When CsBaSb (P6₃/mmc) is calculated with hybrid DFT (HSE06), the computed minimum direct band gap is 1.21 eV.

When TlICl (I4/mmm) is calculated with r2SCAN+rVV10, the volume is 35.7 A^3/atom.

We ran PBEsol with the coupling to phonons on LiZrIn₂ (P4/mmm) and found that its electronic specific heat coefficient γ is 8.27 mJ/(mol K²).

We ran r2SCAN+rVV10 on InSnCl₃ (R-3) and found that its E_f is -1.11 eV atom⁻¹.

We ran PBEsol with the coupling to phonons on LiLuTl₆ (Fm-3m) and found that its electronic specific heat coefficient γ is 15.26 mJ/(mol K²).

We ran DFT (r2SCAN) on cadmium zirconate (R3c) and found that its shear elastic modulus is 71 GPa and its E is 189 GPa.

We ran r2SCAN+rVV10 on InSnSBr (Pmn2₁) and found that its density ρ is 5.17 g/cm3 and its cohesive energy per atom is 3.28 eV atom⁻¹.

When Ag₂IF·H₂O (P2₁) is calculated with r2SCAN+rVV10, the density ρ is 5.76 g/cm3, the energy above the convex hull of competing phases is -9 meV atom⁻¹ and the cohesive energy per atom is 3.21 eV atom⁻¹.

We ran r2SCAN+rVV10 on inverse perovskite Ba3PbO (Pm-3m) and found that its E_f is -1.65 eV atom⁻¹.

When As₈O₁₁ (P1) is calculated with r2SCAN with independent particles and G0W0's gap, at long wavelengths, the static birefringence Δn (IPA) is 0.111 and the long-wavelength refractive index (IPA) is 1.88.

When Ba₃ONBr (P3m1) is calculated with r2SCAN+rVV10, the density ρ is 5.50 g/cm3, the energy above the convex hull of competing phases is 29 meV atom⁻¹ and the cohesive energy per atom is 4.54 eV atom⁻¹.

When BaZn5 (Cmcm) is calculated with DFT (r2SCAN), the E_f is -0.26 eV atom⁻¹.

When PbBeGeO4 (Cc) is calculated with DFT (PBEsol), the density ρ is 6.41 g/cm3.

We ran strained cells' levels (r2SCAN, without spin-orbit coupling) on ordered Mg₀.₅Zn₀.₅O (I4₁/amd) (temperature: 300, bands: hse06, carriers: holes, doping: 19) and found that its deformation potential constant for holes is 2.9 eV.

When Rb₂TlI₂Br (P-3m1) is calculated with hybrid DFT (HSE06), the computed minimum direct band gap is 4.24 eV.

We ran DFT (r2SCAN) on barium disulfide (I4/mcm) and found that its volume is 27.8 A^3/atom. Experiment gives BaS2 (C2/c) a volume of 29.04 Å³/atom (diffraction).